Computed values

Within DFT (PBEsol), the (0 0 1) facet of manganese disilicide in I4/mmm (slab thickness = 14.6 Å) is found to have an electronic density of states near the Fermi level (within about 0.2 eV) of 0.535 states/eV per atom, a spin polarisation in the vicinity of the Fermi level of 24.76 %, a highest spin moment of any atom of 0.913 μB, a magnetocrystalline anisotropy energy E_MCA (positive favors an easy axis) of 0.007 meV atom⁻¹, an E_MCA/A of the film (> 0 for easy axis) of 0.143 mJ/m² and an orbital magnetic moment μL of the most magnetic species of -0.001 μB.

Within r2SCAN meta-GGA, mercury-site calcium in stannite-type HgCu2GeS4 (substituted fraction x = 1/4) is found to have a substitution energy of -3.72 eV.

Neutral phosphorus on the antimony site (site 2 of 5) in AlIn5PSb5 in P1 (36-atom supercell) was studied in DFT-LDA, where its computed HOMO-LUMO gap equals 0.017 eV.

A neutral vacancy on the indium sublattice (site 3 of 3) in ordered In0.375Al0.625N in Cm (48 atoms per supercell, pure elements as reference) was studied in r2SCAN meta-GGA, where its formation energy equals 5.99 eV.

A neutral vacancy on the calcium sublattice in CuMgCa in P4/nmm (48 atoms per supercell, pure elements as reference) was studied in SevenNet-l3i5 (machine-learned potential), where its formation energy equals 1.43 eV.

Neutral sulfur on the hafnium site (site 1 of 2) in TaHf2S3Se3 in P3m1 (36-atom supercell) was studied in DFT-LDA, where its electronic density of states near the Fermi level (within about 0.4 eV) equals 0.270 states/eV per atom.

Oxygen-site selenium in La2SrO4 in Fd-3m (substituted fraction x = 1/16) was studied in PBEsol+D3, where its computed largest spacing between adjacent energy levels near the Fermi level equals 3.043 eV and its computed HOMO-LUMO gap equals 3.043 eV.

In experiments on HgAg2S2 (P21/c), the volume is 20.34 Å³/atom (diffraction). imiterite HgAg2S2 was studied in DFT (PBEsol), where its V/N equals 19.7 Å^3/atom.

The (1 0 0) facet of Co5Fe2Ge in Pbam (slab thickness = 9.7 Å) was studied in HSE06 hybrid DFT, where its computed band gap Eg equals 0.00 eV.

Ag substituting for Ir in Ca2La2Ir in P2/m (1 in 6) was studied in MACE-MPA-0 (machine-learned potential), where its substitution energy equals 1.76 eV.

A (110) slab of AlYLaMg (thickness t ≈ 8 Å) was studied in mBEEF, where its electronic density of states near the Fermi level (within about 0.2 eV) equals 0.748 states/eV per atom.

Within DFT-LDA, the (10-10) facet of Pt2Ir in P-3m1 (slab thickness = 7.2 Å) is found to have an electron work function of 5.87 eV.

Within PBEsol0, KHI2 in I4/mcm is found to have an isotropic shear modulus μ (Hill approximation) of 5.93 GPa, a VRH Young's modulus of 15.06 GPa, a C11 of 23.01 GPa, a C12 of 11.67 GPa, a C13 of 5.73 GPa and a C33 of 13.03 GPa.

La2ScPd4Sb3 in P-4m2 was studied in DFT (PBEsol), where its formation enthalpy equals -0.97 eV per atom.

Within HSE06 hybrid DFT, neutral oxygen at an interstitial site in Zn6S3Se2Te in P3m1 (36-atom supercell) is found to have a maximum change in position of a host atom of 1.283 angstrom.

ordered ZrSnS0.5Se3.5 in P3m1 was studied in PET-OMAD-S+D3(BJ) (machine-learned potential), where its C44 equals 18.42 GPa and its νH equals 0.245.

Within HSE06 hybrid DFT, a neutral Ti-on-Al antisite (site 4 of 6) in Ti3TaPt2Al6 in Imm2 (24-atom cell) (remark: doubtful: the average over energy may be far from the value at the Fermi level itself, and can even change the other way) is found to have an electronic density of states near the Fermi level (within about 0.4 eV) of 0.494 states/eV per atom.

The (010) surface of CdHgZnSe3 in Cm (6.3 Å film) was studied in r2SCAN meta-GGA, where its E_surf equals 0.33 J/m^2.

AlCoIrMg in F-43m was studied in DFT (PBEsol), where its C44 equals 114.4 GPa, its νH equals 0.267, its aggregate compressional wave velocity VP equals 5.610 km s⁻¹, its vt (polycrystal) equals 3.162 km s⁻¹ and its Debye temperature from elastic constants equals 444.6 K.

The (0 1 0) facet of ordered Mg0.5Hg0.5S in Pna2_1 (slab thickness = 12.2 Å) was studied in AM05, where its electron affinity equals 3.98 eV.

Within r2SCAN meta-GGA, La substituting for Ba (10-fold site) in Ba3VO5 in I4/mcm (1 in 12) is found to have a net μ_spin per cell of 5 μB and a highest spin moment of any atom of 0.946 μB.

The (001) surface of In3BiSe in P21/m (9.6 Å film) was studied in DFT (PBEsol), where its average nearest-neighbor distance ⟨dNN⟩ equals 2.910 angstrom, its slab thickness between the outermost nuclei equals 7.528 angstrom and its shortest interatomic distance equals 2.814 angstrom.

Within HSE06 hybrid DFT, the (1 0 0) facet of Al2Ga4AsSb5 in C2 (slab thickness = 12.8 Å) is found to have an E_surf of 0.59 J/m^2.

Within MACE-MPA-0 (machine-learned potential), the (0 0 1) facet of SnLa2SrO6 in P2_1/c (slab thickness = 9.0 Å) is found to have an E_surf of 0.79 J/m^2.

A neutral vacancy on the tellurium sublattice in NiMnSTe in R3m (28 atoms per supercell, pure elements as reference) was studied in r²SCAN+rVV10 (remark: doubtful: the cells may be in different spin or electronic states, so their differences needn't come from the stated change), where its formation energy equals 2.93 eV.

Within PET-MAD-S 1.6 (machine-learned potential), gallium-site silicon in AlGaPdRu in F-43m (substituted fraction x = 1/8) is found to have a substitution energy of 0.02 eV.

Within r2SCAN meta-GGA, lithium-site cobalt (site 2 of 5) in WLi4O5 in P-1 (substituted fraction x = 1/16) is found to have a cell length a of 5.090 angstrom, a b-axis length of 5.045 angstrom, a c-axis lattice parameter of 7.708 angstrom, an average nearest-neighbor distance at the 6-coordinate dopant site of 2.132 angstrom and a ΔV_atom/V_atom of -0.138 %.

The (0 0 1) facet of hafnium dodecaboride in Fm-3m (slab thickness = 7.3 Å) was studied in PET-OMAD-S (machine-learned potential), where its E_surf equals 3.52 J/m^2.

A (100) slab of TiBa2Se4 (~7 Å thick, indexed on the ordered crystal's axes) was studied in HSE06 hybrid DFT, where its computed minimum direct band gap equals 0.673 eV.

Within r2SCAN meta-GGA, the (100) surface of PdPb2 in I4/mcm (17.2 Å film) is found to have an electron work function of 3.90 eV.

Cu2InGaTe4 in I-42m was studied in r2SCAN meta-GGA, where its cell length a equals 6.145 angstrom and its c-axis lattice parameter equals 12.20 angstrom.

A (10-10) slab of Ag2LaLiP2 (~15 Å thick, indexed on the ordered crystal's axes) was studied in AM05, where its ionization potential equals 4.36 eV.